Cd₃SSe₂ [Imm2, No. 44], (100)-oriented surface, slab thickness = 4.3 Å by HSE06@PBE => calculated lowest direct band-gap energy E_dir 2.807 eV
m-Li₂ZrO₃, (010)-oriented surface, slab thickness = 13.6 Å by DFT-r2SCAN => calculated lowest direct band-gap energy E_dir 3.461 eV; vs experiment: bulk Li2ZrO3 (C2/c): smallest direct gap = 5.5 eV (powder, UV-vis diffuse reflectance)
SnGeO₄ [P4̄2₁m, No. 113], (100)-oriented surface, slab thickness = 6.9 Å by HSE06@PBE => calculated lowest direct band-gap energy E_dir 3.424 eV
HfSSe [P3m1, No. 156], two-dimensional (2D) nanosheet, 2-layer by DFT-PBE => calculated lowest direct band-gap energy E_dir 1.636 eV